Computed values

HSE06 predicts that O5RbTaTi (Pnma, orthorhombic) has a volume per atom of 14.8 Å³ per atom.
r2SCAN+D4 predicts that I3Pm (P63/mmc, hexagonal) has a volume per atom of 51.6 Å³ per atom.
r²SCAN predicts that AuO6SbTe (C2, monoclinic) has a volume per atom of 15.2 Å³ per atom.
r²SCAN predicts that Cu2Ni3Pt13 (P-31m, trigonal) has a volume per atom of 14.4 Å³ per atom.
r²SCAN gives BaPtZn (P213, cubic) a volume per atom of 26.9 Å³ per atom.
r²SCAN gives CsS4SnY4 (R-3m, rhombohedral) a volume per atom of 25.9 Å³ per atom.
When Fe4LaP12 (Im-3) is measured, the volume is 14.13 Å³/atom (diffraction). r²SCAN gives filled skutterudite Fe4LaP12 a volume per atom of 14.0 Å³ per atom.
In the lab, Na2O12SrV4 (P4/nbm) shows a volume of 14.77 Å³/atom (diffraction). r²SCAN gives Na2O12SrV4 (P4/nbm, tetragonal) a volume per atom of 14.6 Å³ per atom.
r²SCAN gives Ge2W5 (I4/mmm, tetragonal) a volume per atom of 15.5 Å³ per atom.
r2SCAN+rVV10 gives MgIn2Te4 (R-3m) a volume per atom of 34.0 Å³ per atom.
r²SCAN gives Ga2LiRh3 (P-3m1, trigonal) a volume per atom of 13.0 Å³ per atom.
As measured, Sc2VO5 (I-4) has a volume of 11.08 Å³/atom (296 K, diffraction). r2SCAN+U gives Sc2VO5 (P1) a volume per atom of 11.0 Å³ per atom.
r2SCAN+rVV10 gives AlGeNaSe4 (I222, orthorhombic) a volume per atom of 26.3 Å³ per atom.
optB86b-vdW predicts that PbSn32S7F48 (R3) has a volume per atom of 19.1 Å³ per atom.
r²SCAN gives Ag2O2Sr (P41212, tetragonal) a volume per atom of 18.5 Å³ per atom.
r²SCAN predicts that HfN4Ti3 (P63/mmc, hexagonal) has a volume per atom of 10.1 Å³ per atom.